First-principles data

Q: What does r2SCAN meta-GGA give for YScCu2O2Te2 (P4mm)?
A: The volume is 17.8 Å³/atom.

Experiment gives bulk MoNi4 (I4/m) a band gap of 0 eV (metallic, no gap).
Q: What does DFT (PBEsol) give for the (101) face of D1a MoNi4 (11.9 Å thick film)?
A: The theoretical band gap is 0.00 eV.

Task: estimate the DFT-LDA result for the (100) surface of Sr2Ca2SbBiO (I4mm) (11.9 Å film).
Answer: work function 3.32 eV

Task: estimate the DD-RSH-CAM result for Cr_Ni in La2NiPtO6 (C2/m) (site fraction 1/4) (remark: not the ground state; doubtful: differences from other cells or methods may come from unequal k-meshes, smearings or other settings).
Answer: largest spin moment on one atom 2.857 μB